Computed values

Formula, Symmetry, System, Functional, Remark, Result, measured
"Al2O3: the α-Al2O3(0001) surface with 2 F, 2 O and 2 H added, structure 77cd16", -, -, our DFT code (PBEsol), -, relative energy (starting structure = 0) -2.55 eV, -
Ca2Sb2O7, Imma, -, r²SCAN, -, average volume per atom 12.7 Å3/atom, Ca2Sb2O7 (Fd-3m): volume = 12.27 Å³/atom (diffraction)
N2OTaY, Cc, -, r²SCAN, -, magnetic moment per atom 0.00 μ_B/atom, -
TiNbPt8, P-3m1, -, r²SCAN, -, density 18.39 g/cm^3; formation energy with respect to competing phases 31 meV/atom; crystal binding energy relative to isolated atoms 6.32 eV/atom; electronic density of states at the Fermi level N(EF) 0.51 per eV per atom, -
calcium aluminum phosphide (Ca3Al2P4), C2/c, hydrogen in an interstitial position, "the study of a defect (r²SCAN, against HSE06's band edges)", -, ΔEf of the defect at midgap under optimal growth conditions for its formation 1.53 eV; defect formation energy of interstitial hydrogen in the +1 charge state for EF at the top of the valence band 0.57 eV, -
"WSe2, doped with 10^19.4 cm⁻³ Ta, grown at 1000 °C with anion share 0.6", -, -, VASP (PBEsol with hybrid band edges), "in holes, at the solubility limit", common logarithm of the doping limit per cubic centimetre 20.76, -
"GaAs: GaAs with 3 As removed, in charge state −1, structure 10a554", -, -, our DFT code (PBEsol), -, relative energy (starting structure = 0) -0.30 eV, -
AlSb, F-43m, -, HSE06+D3, -, formation enthalpy -0.18 eV/atom, "formation enthalpy = -50.4 kJ/mol, or -0.261 eV/atom (zincblende, 298.15 K)"